Computed values

Task: estimate the AM05 result for the (010) M'-yttrium orthotantalate surface (thickness t = 10.8 Å).
Answer: CBM depth below vacuum 3.30 eV

Q: What does PBE give for the (10-10) WZ gallium monoarsenide surface (thickness t = 13.8 Å)?
A: The CBM depth below vacuum is 4.02 eV.
Measurements on GaAs (F-43m) find an electron affinity of 4.07 eV (p-type).

Task: estimate the PBE result for the (11-20) GaAlN<sub>2</sub> surface (P3m1) (thickness t = 4.7 Å).
Answer: CBM depth below vacuum 3.80 eV

Q: What does PBE give for a 2D form of gallium monoselenide?
A: The CBM depth below vacuum is 4.00 eV.

Task: estimate the HSE06@PBE result for the (110) zincblende SiGe surface (hydrogen-terminated film, 4.0 Å thick).
Answer: CBM depth below vacuum 2.46 eV

Q: What does vdW-DF-cx give for a 2D form of SnGeSe<sub>4</sub> (P2/m) (N = 2 layers)?
A: The CBM depth below vacuum is 5.85 eV.

Task: estimate the r2SCAN result for the (100) surface of InGaAlAs3 (Imm2) (8.2 Å film).
Answer: CBM depth below vacuum 4.01 eV

Q: What does PBE+D3(BJ) give for the (100) Ga<sub>2</sub>AlSb<sub>3</sub> surface (Imm2) (thickness t = 8.7 Å)?
A: The CBM depth below vacuum is 3.99 eV.

Task: estimate the PBE result for the (100) Ga<sub>3</sub>As<sub>2</sub>Sb surface (I-4m2) (thickness t = 6.3 Å).
Answer: CBM depth below vacuum 4.59 eV

Task: estimate the PBEsol result for a 2D form of germanium(II) telluride.
Answer: CBM depth below vacuum 3.46 eV

Task: estimate the WC result for the (11-20) InAlO<sub>3</sub> surface (R3m) (thickness t = 8.1 Å).
Answer: CBM depth below vacuum 4.99 eV

Q: What does LDA give for the (110) zincblende gallium monophosphide surface (F-43m) (thickness t = 9.6 Å)?
A: The CBM depth below vacuum is 4.59 eV.
Measurements on the (110) surface of GaP (F-43m) find an electron affinity of 3.74 eV ((110) face, photoemission ionisation energy less the band gap).

Task: estimate the AM05 result for the (110) lithium alanate surface (P-43m) (thickness t = 11.3 Å).
Answer: CBM depth below vacuum 3.19 eV

Task: estimate the HSE06@PBE result for the (010) surface of SnGe2N4 (P21/m) (8.0 Å film).
Answer: CBM depth below vacuum 5.32 eV

Task: estimate the PBE+D3(BJ) result for a sheet of Mg2ZnCl6 (C2/m) (1 layer).
Answer: CBM depth below vacuum 3.07 eV

Task: estimate the HSE06@PBE result for the (0001) beta-trisilicon tetranitride surface (P6<sub>3</sub>/m) (thickness t = 4.4 Å).
Answer: CBM depth below vacuum 4.07 eV
Measurements on Si3N4 (amorphous) find an electron affinity of 2.1 eV.

Q: What does rev-vdW-DF2 give for a 2D form of SnBiSbTe<sub>4</sub> (R3m) (1-layer-thick film)?
A: The CBM depth below vacuum is 4.54 eV.

Q: What does PW91 give for a 2D form of BiSbSTe<sub>2</sub> (remark: doubtful)?
A: The CBM depth below vacuum is 5.05 eV.

Q: What does PBE give for the (010) SnGe surface (P2<sub>1</sub>/m) (hydrogen-terminated film, 6.6 Å thick)?
A: The CBM depth below vacuum is 3.83 eV.

Task: estimate the PBEsol result for the (0001) surface of CaSnO3 (R-3) (20.3 Å film).
Answer: CBM depth below vacuum 1.34 eV

Task: estimate the LDA result for a 2D form of W<sub>2</sub>NbReS<sub>8</sub>.
Answer: CBM depth below vacuum 4.30 eV

Task: estimate the HSE06 result for the (010) surface of InAl2P3 (Imm2) (17.8 Å film).
Answer: CBM depth below vacuum 4.31 eV

Task: estimate the HSE06@PBE result for the (100) SnGeO<sub>4</sub> surface (Cmmm) (thickness t = 12.9 Å).
Answer: CBM depth below vacuum 7.00 eV

Task: estimate the optB88-vdW result for the (010) Al<sub>4</sub>PAs<sub>2</sub>Sb surface (Cm) (thickness t = 8.1 Å).
Answer: CBM depth below vacuum 4.05 eV

Task: estimate the LDA result for the (0001) α-quartz silicon(IV) oxide surface (thickness t = 5.5 Å).
Answer: CBM depth below vacuum 5.12 eV
In the lab, SiO2 (amorphous) shows an electron affinity of 0.9 eV (298 K).

Task: estimate the PW91 result for the (11-20) surface of Ga2NP (P3m1) (7.0 Å film).
Answer: CBM depth below vacuum 4.22 eV

Task: estimate the r2SCAN result for a sheet of Bi4Sb2Se9.
Answer: CBM depth below vacuum 4.85 eV

Task: estimate the r2SCAN result for a (110) thin film of silver gallium disulfide (thickness ≈ 8 Å, indices referred to the ordered cell).
Answer: CBM depth below vacuum 4.11 eV

Q: What does r2SCAN give for the (11-20) surface of Cs2O (R-3m) (12.8 Å film)?
A: The CBM depth below vacuum is 1.13 eV.
Measurements on Cs2O (R-3m) find an electron affinity of 0.6 eV (n-type).

Task: estimate the r2SCAN result for the (11-20) Mg<sub>3</sub>ZnO<sub>4</sub> surface (R-3m) (thickness t = 7.5 Å).
Answer: CBM depth below vacuum 2.88 eV

Task: estimate the LAK result for the (100) laurionite-type HPbOBr surface (thickness t = 3.6 Å).
Answer: CBM depth below vacuum 3.21 eV

Task: estimate the PBE result for the (11-20) lithium gallium diselenide surface (R3m) (thickness t = 6.1 Å).
Answer: CBM depth below vacuum 4.37 eV